DFT results

Q: What does PBEsol give for In3Cu12Fe (No. 123) ([100] axis strained by +4.5%, remaining dimensions unchanged)?
A: The magnetic moment is 0.2 μB per atom.

Task: estimate the AM05 result for CoHf3 (No. 63).
Answer: density of states within about 0.2 eV of the Fermi level 1.284 states/eV per atom

Q: What does TPSS give for ZnTa2O6 (P42/mnm) (+1.5% biaxial strain in the (100) plane)?
A: The median energy of the optical transitions is 6.388 eV.

Task: estimate the MACE-MPA-0+D3(BJ) (machine-learned potential) result for Al2AgCuS3Te (No. 8).
Answer: lowest optical phonon at the zone centre (negative if imaginary) 58.85 cm⁻¹

Task: estimate the r2SCAN0 result for Sc2Se2Te (Immm) (-0.5% biaxial strain in the (001) plane).
Answer: calculated smallest direct gap 3.030 eV

Task: estimate the HSE06 result for AlAu3O6 (C2/m) (+1% uniaxial strain along [010]).
Answer: mean transverse strain -0.392 %

Task: estimate the AM05 result for rock-salt InP (-1% (001) biaxial strain).
Answer: volume 20 Å³ per atom
Measurements on unstrained InP (F-43m) find a volume of 25.27 Å³/atom (diffraction).

Task: estimate the MACE-MPA-0 (machine-learned potential) result for Ta3IrNi3Si5 (R3m).
Answer: shear modulus (Hill average) 30.41 GPa, Young's modulus (Hill average) 86.10 GPa, elastic constant C11 203.8 GPa, elastic constant C12 132.5 GPa, elastic constant C13 158.6 GPa and elastic constant C33 250.4 GPa

Q: What does PBEsol give for CdCr2C (No. 8) (collinear up-up-down state)?
A: The density of states within about 0.4 eV of the Fermi level is 0.883 states/eV per atom, the spin polarisation near the Fermi level is 1.58 % and the energy relative to the parallel start is 0.000 meV per Cr atom.

Task: estimate the SOGGA11 result for TaTiYO6 (No. 163).
Answer: elastic Debye temperature 467.4 K

Q: What does HSE06 give for Nb4Ti (No. 12)?
A: The formation energy is 0.0 eV per atom.

Q: What does r2SCAN give for SnPb3S4 (No. 123) (Pm-3m ordering)?
A: The density is 6.882 g/cm³ and the mean distance to the nearest neighbour is 2.966 Å.

Q: What does MACE-MPA-0 (machine-learned potential) give for NiTaTi2 (No. 123) (remark: doubtful: it relaxed to a cell whose proportions differ from the given one's by over 8%)?
A: The elastic constant C44 is 62.75 GPa, the Poisson's ratio (Hill average) is 0.390, the longitudinal speed of sound in a polycrystal is 4.742 km/s, the transverse speed of sound in a polycrystal is 2.017 km/s and the elastic Debye temperature is 272.1 K.

Task: estimate the rSCAN result for Sr3TiFe2O9 (P4/mmm).
Answer: magnetic moment 0.5 μB per atom

Q: What does PBEsol give for SnRb2H5F (No. 107) (uniaxial strain ε = +0.75% along [100])?
A: The hole mass (harmonic mean over directions) is 0.962 m_e, the median energy of the optical transitions is 7.087 eV, the energy relative to the unstrained cell is 0.019 meV/atom and the uniaxial stress, positive in tension is 0.154 GPa.

Task: estimate the evGW0@PBEsol result for BiSr2I (No. 166).
Answer: calculated band gap 1.8 eV

Task: estimate the GFN1-xTB (tight binding) result for InN (+1.5% (0001) biaxial strain).
Answer: energy relative to the unstrained cell 3.188 meV/atom and mean in-plane stress, positive in tension 1.935 GPa

Task: estimate the LDA result for C18H8N4Te2 (C2/m).
Answer: density of states within about 0.4 eV of the Fermi level 0.164 states/eV per atom

Task: estimate the r2SCAN result for inverse spinel Ga2NiO4 (No. 74).
Answer: magnetic moment 0.3 μB per atom

Q: What does rVV10 give for In2Sr3O4Te2 (No. 166) (remark: without LO-TO splitting)?
A: The highest zone-center phonon is 434 cm⁻¹.

Q: What does r2SCAN give for Y2Nb2SiO9 (C2/m) (remark: doubtful: it includes the strain energy of another functional's geometry)?
A: The formation energy is -3.2 eV per atom.

Task: estimate the AM05 result for LaRuPb (P4/nmm).
Answer: density of states within about 0.2 eV of the Fermi level 1.010 states/eV per atom

Q: What does r2SCAN give for La3RhSe2 (I4/mmm)?
A: The volume is 28 Å³ per atom.

Q: What does PET-OMat-S (machine-learned potential) give for Sr5Se4Te (No. 87)?
A: The shear modulus (Hill average) is 25.16 GPa, the Young's modulus (Hill average) is 62.30 GPa, the elastic constant C11 is 82.20 GPa, the elastic constant C12 is 21.80 GPa, the elastic constant C13 is 15.35 GPa and the elastic constant C33 is 87.46 GPa.

Q: What does HSE06 give for Cd2SrN2 (No. 164)?
A: The volume is 17 Å³ per atom.

Task: estimate the PBEsol result for Be2Zn3S5 (R3m) (at 5 GPa).
Answer: hole mass (harmonic mean over directions) 0.492 m_e

Q: What does r2SCAN give for tetragonal BaO2 (I4/mmm)?
A: The elastic constant C33 is 143.1 GPa, the elastic constant C44 is 31.41 GPa, the Poisson's ratio (Hill average) is 0.279, the longitudinal speed of sound in a polycrystal is 4.819 km/s, the transverse speed of sound in a polycrystal is 2.667 km/s and the elastic Debye temperature is 346.9 K.

Q: What does HSE06 give for GaTi5 (No. 65)?
A: The lowest optical phonon at the zone centre (negative if imaginary) is 154.9 cm⁻¹.

Q: What does AM05 give for GaScSi2 (No. 164)?
A: The density of states within about 0.2 eV of the Fermi level is 0.310 states/eV per atom.

Q: What does r2SCAN+rVV10 give for HfSnSeTe3 (Pm)?
A: The formation energy is -0.6 eV per atom.

Task: estimate the PET-OMAD-S (machine-learned potential) result for Au3PSSe3 (No. 8).
Answer: formation energy 0.0 eV per atom

Q: What does Stillinger-Weber (force field) give for Cd2Zn3Se3Te2 (R3m) (at 1 GPa)?
A: The volume is 26 Å³ per atom.